Ru(CO)3(BF4)2·3H2O (R-3): theory against experiment

Volume: experiment: 11.03 Å³/atom (diffraction) | calculated: r2SCAN+rVV10 10.37 Å³/atom